DFT results

At the DFT (PBEsol) level, the (101̄0) surface plane of 2H-silicon carbide (8.0 Å film with H-terminated surfaces) shows an E_vac − E_CBM of 2.2 eV.
At the DFT (PBEsol) level, rhombohedral GaO₃Y [R32] shows a ρ of 5.723 g/cc, a mean distance to the closest neighbouring atom of 2.064 Å, a cell parameter a of 5.396 Å, a cell length c of 14.27 Å and a mean interatomic distance between gallium and its 6 nearest neighbouring atoms of 2.052 Å.
According to PBE+D3(BJ), the (001) surface plane of orthorhombic cesium triiodide (CsI₃) [Pnma] (film thickness 5.0 Å) has a VBM depth below vacuum of 6.0 eV.
According to PET-MAD-S 1.6 (machine-learned potential), sphalerite zinc selenide has a cell volume per atom of 23 Å3/atom. In the lab, it shows a volume of 22.55 Å³/atom (diffraction).